Q: What does r2SCAN+U give for Mn(AsF6)F2 (C2)?
A: The cell volume per atom is 12.4 Å3/atom.

Q: What does r2SCAN+U give for MnO5Sr4 (R3m)?
A: The cell volume per atom is 16.6 Å3/atom.

Q: What does r2SCAN give for H2Mn3NaO6 (C2/m)?
A: The net magnetic moment μ is 0.00 μB/atom.

Task: estimate the r2SCAN+rVV10 result for CsSe5Ta (C2221) (NSP calculation).
Answer: theoretical density 4.27 g/cc and E_coh per atom 3.93 eV/atom

Task: estimate the HSEsol result for TlCaI3 (R-3).
Answer: formation energy from the elements -1.33 eV/atom

Task: estimate the HSE06 result for AsBeGaTe (R3m).
Answer: calculated band-gap energy 1.73 eV

Q: What does PBEsol+DMFT at 600 K with a fixed double counting give for Co3La2 (Cmce) (double counting: fixed, kelvin: 600)?
A: The spectral weight on magnetic ions normalised to the total at the poorer edge of the DMFT energy gap, assigned 0 if there is no gap or a broad band sets it is 0.0 %.

Q: What does r2SCAN+rVV10 give for CsF3O2Tl2 (R-3m)?
A: The theoretical density is 6.85 g/cc, the signed distance to the hull of all other phases (positive above) is 199 meV per atom and the E_coh per atom is 3.38 eV/atom.

Task: estimate the r2SCAN result for O4Tl3V (P213).
Answer: formation energy from the elements -1.66 eV/atom

Q: What does PBE give for LiLa2Co6 (I41/amd)?
A: The highest magnetic moment on any atom is 1.32 μB, the magnetic polarization J is 0.52 T, the magnitude of the spin polarisation P at the Fermi energy is 64 % and the ferromagnetic stabilization energy relative to the lowest competing magnetic order is 35 meV per magnetic atom.

Task: estimate the r2SCAN result for BBiRb2S4 (P21/m).
Answer: formation energy from the elements -0.94 eV/atom

Task: estimate the PBE result for Ir3La (R-3m).
Answer: cell volume per atom 18.8 Å3/atom

Task: estimate the r2SCAN result for alpha-NaO3V.
Answer: B_0 37 GPa

Q: What does PBE give for Na3BS3 (R-3c)?
A: The cell volume per atom is 22.8 Å3/atom.
As measured, Na3BS3 (C2/c) has a volume of 20.90 Å³/atom (diffraction).

Q: What does r2SCAN give for FeP2Yb2 (Ibam)?
A: The net magnetic moment μ is 0.00 μB/atom.

Task: estimate the r2SCAN result for GdMgZn2 (Fm-3m).
Answer: net magnetic moment μ 0.00 μB/atom

Task: estimate the HSE06 result for ordered Mg0.8Cd0.2Te (I-4m2).
Answer: cell volume per atom 34.1 Å3/atom

Q: What does r2SCAN give for CaAgI3 (P-3m1)?
A: The formation energy from the elements is -1.24 eV/atom.

Q: What does r2SCAN give for Fe3Ni6O16Si3 (Pmm2)?
A: The formation energy from the elements is -1.86 eV/atom.

Task: estimate the r2SCAN result for Nb4SiTc3 (P4mm).
Answer: theoretical density 9.07 g/cc, signed distance to the hull of all other phases (positive above) 205 meV per atom, E_coh per atom 6.47 eV/atom and electronic density of states at the Fermi level N(E_F) 0.73 per eV per atom

Task: estimate the r2SCAN+U result for Br6KVW (P312) (remark: the magnetic order is undecided).
Answer: net magnetic moment μ 0.67 μB/atom

Q: What does r2SCAN give for B2GdW (Pmmn)?
A: The B_0 is 116 GPa.

Q: What does HSEsol give for As3Ba4 (I-43d)?
A: The highest magnetic moment on any atom is 0.15 μB and the magnetic polarization J is 0.03 T.

Task: estimate the r2SCAN result for SiN2 (Pa-3).
Answer: theoretical density 4.26 g/cc, signed distance to the hull of all other phases (positive above) 375 meV per atom and E_coh per atom 5.37 eV/atom